Computed values

When a neutral Cu monovacancy (V_Cu) in fluorite-type Al2Cu (48-atom cell, Cu-rich) is calculated with PET-OMAD-S (machine-learned potential), the formation energy is 1.47 eV.
When a neutral Te monovacancy (V_Te) (site 1 of 6) in a sheet of InSb3Te6 (20-atom cell) is calculated with PBE+D3, the calculated HOMO-LUMO gap is 0.000 eV.
When Sb substituting for S in PdPtSTe in R3m (1 in 7) is calculated with r2SCAN+D3(BJ), the ΔE_sub is -0.12 eV.
When Al4In4Te2Se3S3 in P3m1 is calculated with MACE-MPA-0+D3(BJ) (machine-learned potential), the volume per atom is 27.6 Å3/atom.
We ran DFT (r2SCAN) on SnSiGe2 in P3m1 and found that its calculated band-gap energy is 0.00 eV.
When the (11-20) surface plane of SrPtAs in P63/mmc, #194 (10.7 Å film) is calculated with DFT (r2SCAN), the surface energy γ is 0.96 J m⁻².
We ran rVV10 on the (11-20) surface plane of ordered NiP0.5As0.5 in P-6m2, #187 (5.2 Å film) and found that its vacuum work function is 5.07 eV.
When CuSiO3 (copper(II) metasilicate) in Cm, #8 is calculated with PBE+D3, the density of states within about 0.4 eV of the Fermi energy is 0.412 states/eV per atom, the spin polarization near the Fermi level is -43.70 % and the largest local spin magnetic moment μ_spin is 0.505 μ_B.
When the (11-20) surface plane of In3NP2 in P3m1, #156 (3.9 Å film) is calculated with DFT (PBEsol), the VBM depth below vacuum is 5.50 eV.
When the (100) surface plane of bct indium metal (5.0 Å film) is calculated with DFT (PBEsol) (remark: doubtful), the density of states within about 0.2 eV of the Fermi energy is 0.558 states/eV per atom.
When a C-for-N substitution (C_N) (next to 6 Ti) in HfTi2N3 in P-3m1, #164 (1 in 12) is calculated with DFT (PBEsol), the unit-cell parameter a is 3.068 Å, the c lattice constant is 7.430 Å, the ⟨d_NN⟩ (dopant site, 6-fold coordination) is 2.103 Å and the relative change in volume per atom is 0.645 %.
We ran DFT (PBE) on the (10-11) surface plane of Ni6MoSi6 in P6/mmm, #191 (11.0 Å film) and found that its vacuum work function is 4.94 eV.
When a thin film exposing the (100) face of CaCO (about 9 Å thick, with B for the outermost C) is calculated with DFT (PBEsol), the vacuum work function is 2.69 eV.
When the (010) surface plane of InS (indium(II) sulfide) in Pnnm, #58 (10.7 Å film) is calculated with DFT (r2SCAN), the vacuum work function is 4.41 eV.
We ran DFT (PBE) on a P-for-Si substitution (P_Si) (site 1 of 4) in CSi4 in C2/m, #12 (4.17% P) and found that its density of states within about 0.4 eV of the Fermi energy is 0.317 states/eV per atom.
We ran DFT (PBE) on the (111) surface plane of MoCo3 in Pm-3m, #221 (6.1 Å film) and found that its density of states within about 0.2 eV of the Fermi energy is 1.270 states/eV per atom, its spin polarization near the Fermi level is -29.80 % and its largest local spin magnetic moment μ_spin is 0.621 μ_B.
We ran DFT (PBEsol) on orthorhombic lanthanum gallium oxide in Pnma, #62 and found that its volume per atom is 11.8 Å3/atom. Experimentally, LaGaO3 (Pnma) has a volume of 11.74 Å³/atom (diffraction).
We ran PET-OMAD-S (machine-learned potential) on Zn2GeO4 (zinc orthogermanate) in I-42d, #122 and found that its volume per atom is 12.1 Å3/atom. In the lab, Zn2GeO4 (R-3) shows a volume of 13.41 Å³/atom (diffraction).
We ran DFT (LDA) on TaW3Ge4Si4 in Cm (remark: doubtful: it includes the strain energy of another functional's geometry) and found that its formation energy is -0.26 eV atom⁻¹.
We ran LDA+SOC on a sheet of Mo2S3Se in Pm (2 layers) (remark: doubtful) and found that its CBM depth below vacuum is 4.24 eV.
We ran hybrid DFT (HSE06) on the (100) surface of Li2MgZrO4 in I-4m2 (4.2 Å film) and found that its calculated band-gap energy is 5.08 eV.
When the (001) surface plane of Li4NH (lithium nitride hydride) in I41/a, #88 (7.4 Å film) is calculated with DFT (PBEsol), the CBM depth below vacuum is 1.46 eV.
When the (010) surface of SrCaSi in Pnma (7.3 Å film) is calculated with DFT (PBE) (remark: doubtful: it includes the strain energy of another functional's geometry), the surface energy γ is 0.75 J m⁻².
We ran PBE+D4 on a free-standing 2D crystal of Bi2SbAsSeTe5 in Pm, #6 (2 layers) and found that its cleavage energy E_cl is 0.45 J m⁻².
When the (100) surface plane of CaNi2Si2 in I4/mmm, #139 (6.0 Å film) is calculated with DFT (PBE), the vacuum work function is 3.87 eV.
We ran DFT (PBE) on TaW2N3 in P-6m2, #187 and found that its calculated band-gap energy is 0.00 eV.
When a Zn-for-Fe substitution (Zn_Fe) in BaFe2S4 in P63, #173 (1 in 8) is calculated with DFT (PBE), the net spin magnetic moment per cell is 4 μ_B and the largest local spin magnetic moment μ_spin is 2.820 μ_B.
When In3AlGa2N6 in P31m, #157 is calculated with PET-OMat-S (machine-learned potential), the longitudinal wave velocity of the polycrystalline aggregate is 6.335 km s⁻¹, the polycrystalline transverse sound velocity is 3.577 km s⁻¹ and the Debye characteristic temperature from elastic data is 495.2 K.
We ran DFT (LDA) on O1-nickel(IV) oxide in P-3m1, #164 and found that its volume per atom is 9.1 Å3/atom.
When the (110) surface plane of TiWAgCu2 in I4mm, #107 (3.8 Å film) is calculated with DFT (PBEsol), the vacuum work function is 4.24 eV.
When Al5BN6 in P-62m, #189 is calculated with rVV10, the calculated band-gap energy is 2.18 eV.
We ran RPBE on the (100) surface plane of Sr2ZrTiO6 in I4/m, #87 (11.2 Å film) and found that its CBM depth below vacuum is 3.06 eV.